{"formula": "AgAu4ZnAl2", "sg": "R-3m, No. 166", "xc": "r2SCAN", "calculated Eg [eV]": 0.00}
{"formula": "Ce6C2NCl3", "sg": "C2/m", "xc": "HSE06", "calculated Eg [eV]": 0.00}
{"formula": "Li2Tl3MoF9", "sg": "P-3m1, No. 164", "xc": "HSE06", "calculated Eg [eV]": 2.21}
{"formula": "La6Pd2Sn", "sg": "Immm, No. 71", "xc": "r2SCAN", "calculated Eg [eV]": 0.00}
{"formula": "C2H6MgO6", "sg": "Pbca", "xc": "HSE06", "calculated Eg [eV]": 6.93}
{"formula": "CoB2O4 (cobalt metaborate)", "sg": "C2/c, No. 15", "xc": "GW (G0W0 from HSE06)", "calculated Eg [eV]": 5.09}
{"formula": "NiPtSi", "sg": "P4/nmm", "xc": "r2SCAN", "calculated Eg [eV]": 0.00, "experiment": "NiPtSi (P-62m): band gap 0 eV (metallic, no gap)"}
{"formula": "C18H15ClO4", "sg": "P21, No. 4", "xc": "HSE06", "calculated Eg [eV]": 3.80}
{"formula": "Ag2Hf(BO3)2", "sg": "C2/m", "xc": "r2SCAN", "calculated Eg [eV]": 1.79}
{"formula": "LiTl3Te2Se6", "sg": "C2/m, No. 12", "xc": "r2SCAN+rVV10", "calculated Eg [eV]": 0.24}
{"formula": "C20H18N2O2S2", "sg": "P-1, No. 2", "xc": "HSE06", "calculated Eg [eV]": 1.94}
{"formula": "CsUTe2F", "sg": "P21/m, No. 11", "xc": "HSE06", "calculated Eg [eV]": 1.80}